Computed values

1. Nb12Pt2AgAl (P2/m, No. 10): LAK V/N 18.4 A^3/atom
2. KF (Fm-3m), +1.6% biaxial strain in the (001) plane: MACE-MPA-0 (machine-learned potential) (remark: without LO-TO splitting) highest-frequency Γ mode without LO–TO splitting 177 1/cm [measured: unstrained KF (Fm-3m): highest zone-centre phonon 185.8 cm⁻¹]